SO2 in Aea2, no. 41 | r²SCAN+D3(BJ) (remark: doubtful) | lattice constant a 5.901 Å | lattice constant b 5.831 Å | lattice constant c 6.060 Å; vs experimental value: a = 6.07, b = 5.94, c = 6.14 Å (143 K, diffraction, on the paper's own axes)